DFT results

GaSn₂Sb (I4̄2d)
functional: MACE-MPA-0 (machine-learned potential)
cell volume per atom: 32.7 Å³ per atom

Au3Cu (Pmmm), (110) surface, 4.1 Å film
functional: PET-MAD-S 1.6 (machine-learned potential)
γ_surf: 1.20 J m-2

MnRhCl₆ (C2), 2D form, 1-layer
functional: r2SCAN
largest atomic spin magnetic moment: 3.845 μ_B

Ag₂SnAsSe₄ (P1)
functional: r2SCAN+rVV10
D(E) averaged from about 0.4 eV below to about 0.4 eV above EF: 0.377 states/eV per atom

MnO₂ (Pnnm), neutral fluorine interstitial (Fᵢ), 24-atom supercell, referenced to the pure elements
functional: r2SCAN
remark: doubtful: it includes the strain energy of another functional's geometry
ΔEf: 3.33 eV

(001)-oriented TiVSi₄ surface (C2/m), d_slab = 7.1 Å
functional: r2SCAN
average distance from each atom to its closest neighbor: 2.436 Å
slab thickness between the outermost nuclei: 5.457 Å
minimum distance between any two atoms: 2.329 Å

TlHCl₂ (P2₁/m), 2D form, 1-layer
functional: SCAN+rVV10
formation energy: -0.85 eV/atom

FeAl₂ (Fd3̄m), neutral vacancy on the iron sublattice (V_Fe), 24 atoms per supercell
functional: LAK
D(E) averaged from about 0.4 eV below to about 0.4 eV above EF: 0.430 states/eV per atom
DOS spin polarization near EF: -40.24 %
net spin magnetisation per cell: 9.509 μ_B
largest atomic spin magnetic moment: 2.339 μ_B

LaPtGe3 (I4mm), Hf substituting for La, 1 in 5
functional: PET-OMat-S (machine-learned potential)
substitution energy E_sub: 3.15 eV

TaNbC₂ (I4₁/amd)
functional: vdW-DF
remark: doubtful: it includes the strain energy of another functional's geometry
formation energy: -0.68 eV/atom

TiMo₂Ga₂ (P4/mbm)
functional: MACE-MPA-0 (machine-learned potential)
remark: without LO-TO splitting
highest optical phonon frequency at Γ: 289 cm⁻¹

RhPtPd₄ (C2/m)
functional: PBEsol
remark: without LO-TO splitting
highest optical phonon frequency at Γ: 226 cm⁻¹

NaLiTe (P6̄2m), bismuth substitutional on tellurium (Bi_Te) (next to 6 Li and 3 Na), 16.7% Bi doping
functional: PBEsol
computed widest band gap in the vicinity of the Fermi level: 1.884 eV
computed HOMO-LUMO energy gap ΔEHL: 0.000 eV

La₂IrRh₃Ga₄ (C222)
functional: r2SCAN
a-axis lattice constant: 6.094 Å
length of lattice vector b: 6.098 Å
c-axis lattice parameter: 10.12 Å

(110)-oriented Y₄ScS₄ surface (I4/m), d_slab = 11.9 Å
functional: r2SCAN
average distance from each atom to its closest neighbor: 2.646 Å
slab thickness between the outermost nuclei: 10.88 Å
minimum distance between any two atoms: 2.627 Å

(010)-oriented CuPbAsO₄ surface (P1̄), d_slab = 11.4 Å
functional: HLE16
computed band gap: 2.76 eV

Ba2Se3S (P1), neutral Ba vacancy (site 2 of 2), 36-atom cell, from the pure elements
functional: MACE-MPA-0 (machine-learned potential)
ΔEf: 5.38 eV

SrCaGe (P4/nmm), In substituting for Ca, 1 in 8
functional: HSE06
remark: doubtful
computed widest band gap in the vicinity of the Fermi level: 0.339 eV

(010)-oriented Co₄Pt₃Ni surface (Immm), d_slab = 3.7 Å
functional: HSE06
remark: doubtful: it includes the strain energy of another functional's geometry
γ_surf: 1.78 J m-2

(110)-oriented MnRh₂Al surface (Fm3̄m), d_slab = 6.3 Å
functional: HSE06
computed band gap: 0.00 eV

Al₅N₂PSb₂ (Imm2)
functional: SevenNet-l3i5 (machine-learned potential)
B0: 60 GPa

Rb₂ZrCl₄Br₂ (I4/m), hafnium substitutional on zirconium (Hf_Zr), 1/4 substitution
functional: evGW@r2SCAN
computed widest band gap in the vicinity of the Fermi level: 6.769 eV
computed HOMO-LUMO energy gap ΔEHL: 6.769 eV
experiment: undoped Rb2ZrCl4Br2 (alloy, Fm-3m): optical gap = 3.78 eV (optical band gap)

hexagonal-diamond Ge, beryllium on a lattice site (Be_Ge), 6.25% Be doping
functional: HSE06
computed HOMO-LUMO energy gap ΔEHL: 0.000 eV

Zr₂Sn₃S₁₀ (P3̄m1), neutral vacancy on the tin sublattice (V_Sn) (site 2 of 2), 45-atom supercell, referenced to the pure elements
functional: r2SCAN+D3(BJ)
ΔEf: 3.62 eV

(100)-oriented Ta₄FeCo surface (I422), d_slab = 12.1 Å
functional: PBEsol
work function: 3.75 eV

(110)-oriented MnFe₂CoNi₂ surface (P4mm), d_slab = 3.5 Å
functional: HSEsol
D(E) averaged from about 0.2 eV below to about 0.2 eV above EF: 0.297 states/eV per atom
DOS spin polarization near EF: -9.20 %
largest atomic spin magnetic moment: 4.164 μ_B

Ca4PdAu2Ag (R-3m), (11-20) surface, 10.1 Å film
functional: PBEsol
D(E) averaged from about 0.2 eV below to about 0.2 eV above EF: 0.602 states/eV per atom

WMoS₂Te₂ (Pm), 2D form, 1-layer
functional: rev-vdW-DF2
formation energy: -0.43 eV/atom

(110)-oriented BaZnOS surface (Pca2₁), d_slab = 10.2 Å
functional: sX-LDA
computed band gap: 2.67 eV
experiment: bulk BaZnOS (Cmcm): band gap = 3.9 eV (powder, diffuse reflectance)

Ba₂Ag₄SbAs₃ (C222), tin substitutional on arsenic (Sn_As) (5-fold site), 1/9 substitution
functional: N12
remark: doubtful: it includes the strain energy of another functional's geometry
substitution energy E_sub: 0.61 eV

Zn3PBrI2 (Pm), neutral I vacancy (2-fold site), 28-atom cell
functional: PBEsol
net spin magnetisation per cell: 1 μ_B
largest atomic spin magnetic moment: 0.196 μ_B

Zr₆CO (R32), neutral vacancy on the zirconium sublattice (V_Zr) (next to 2 O), 32-atom supercell, referenced to the pure elements
functional: PET-OMAD-S (machine-learned potential)
ΔEf: 2.49 eV